Simulation summary

delafossite CuAlO2 (R-3m) / GGA-PBE / a-axis length: 2.882 Å / c: 17.12 Å / crystal density: 4.957 g/cm³ / mean nearest-neighbour distance: 1.895 Å / shortest Al nearest-neighbour distance: 1.925 Å / distance from Al to its farthest first-shell neighbor: 1.925 Å; vs measured: a = 2.854, c = 16.926 Å (delafossite, single crystal, hexagonal setting, single-crystal X-ray diffraction), density = 5.06 g/cm³ (delafossite)
ScIn2GaO6 (R3) / GGA-PBEsol / a-axis length: 5.324 Å / c: 14.20 Å / crystal density: 6.294 g/cm³ / mean nearest-neighbour distance: 2.029 Å / shortest Sc nearest-neighbour distance: 2.049 Å / distance from Sc to its farthest first-shell neighbor: 2.179 Å
K$_{4}$PbO$_{4}$ (P$\bar{1}$), under 1 GPa / r²SCAN / a-axis length: 6.541 Å / cell length b: 6.543 Å / c: 9.783 Å / crystal density: 3.881 g/cm³ / mean nearest-neighbour distance: 2.330 Å / shortest O nearest-neighbour distance: 2.073 Å; vs measured: K4PbO4 (P-1): a = 6.586, b = 6.584, c = 9.866 Å (diffraction, on the paper's own axes)
NbW$_{2}$MoSi$_{8}$ (Cmmm) / r²SCAN / a-axis length: 4.561 Å / cell length b: 7.896 Å / c: 9.118 Å / crystal density: 7.901 g/cm³ / mean nearest-neighbour distance: 2.616 Å / shortest Si nearest-neighbour distance: 2.605 Å
HfMoN$_{2}$ (P$\bar{3}$m1) / GGA-PBE / a-axis length: 2.962 Å / c: 5.795 Å / crystal density: 11.41 g/cm³ / mean nearest-neighbour distance: 2.231 Å / shortest N nearest-neighbour distance: 2.221 Å / distance from N to its farthest first-shell neighbor: 2.262 Å
B1 CsCl / GGA-PBEsol / a-axis length: 6.900 Å / crystal density: 3.404 g/cm³ / mean nearest-neighbour distance: 3.450 Å / shortest Cs nearest-neighbour distance: 3.450 Å / distance from Cs to its farthest first-shell neighbor: 3.450 Å; vs measured: a = 7.1 Å (β (B1), above 730 K), density = 3.23 g/cm³ (halite type, high-temperature phase)
TaNiAl2 (I4/mmm) / GGA-PBEsol / a-axis length: 3.850 Å / c: 7.809 Å / crystal density: 8.424 g/cm³ / mean nearest-neighbour distance: 2.722 Å
Cd5S2Se2Te (I-4m2), at 1 GPa / GGA-PBEsol / a-axis length: 4.279 Å / c: 30.00 Å / crystal density: 5.514 g/cm³ / mean nearest-neighbour distance: 2.584 Å / shortest S nearest-neighbour distance: 2.536 Å / distance from S to its farthest first-shell neighbor: 2.540 Å
Ca3In (Fm-3m), +0.75% biaxial strain in the (111) plane / GGA-PBEsol / a-axis length: 7.963 Å / crystal density: 3.092 g/cm³ / mean nearest-neighbour distance: 3.421 Å / shortest In nearest-neighbour distance: 3.417 Å / distance from In to its farthest first-shell neighbor: 3.458 Å / out-of-plane strain normal to (111): -0.217 %; vs measured: unstrained Ca3In (Fe3Al type (D0_3), Fm-3m): a = 7.86 Å
ordered SnS$_{0.5}$Se$_{0.5}$ (Pmm2), (001)-plane biaxial strain: -2% / GGA-PBE / a-axis length: 4.109 Å / cell length b: 5.842 Å / c: 4.370 Å / crystal density: 5.516 g/cm³ / mean nearest-neighbour distance: 2.835 Å / shortest Sn nearest-neighbour distance: 2.763 Å
NbPS (Immm), +1% uniaxial strain along [100] / GGA-PBEsol / a-axis length: 3.430 Å / cell length b: 4.679 Å / c: 11.85 Å / crystal density: 5.449 g/cm³ / mean nearest-neighbour distance: 2.448 Å / shortest P nearest-neighbour distance: 2.225 Å; vs measured: NbPS (Immm): a = 3.438, b = 4.725, c = 11.88 Å (diffraction, on the paper's own axes); unstrained NbPS (Immm): density = 5.29 g/cm³ (powder)
LiAgFeTe$_{2}$ (C2/m), under 1.5 GPa / GGA-PBEsol (remark: not the ground state) / a-axis length: 7.569 Å / cell length b: 7.491 Å / c: 5.296 Å / crystal density: 5.842 g/cm³ / mean nearest-neighbour distance: 2.657 Å / shortest Li nearest-neighbour distance: 2.662 Å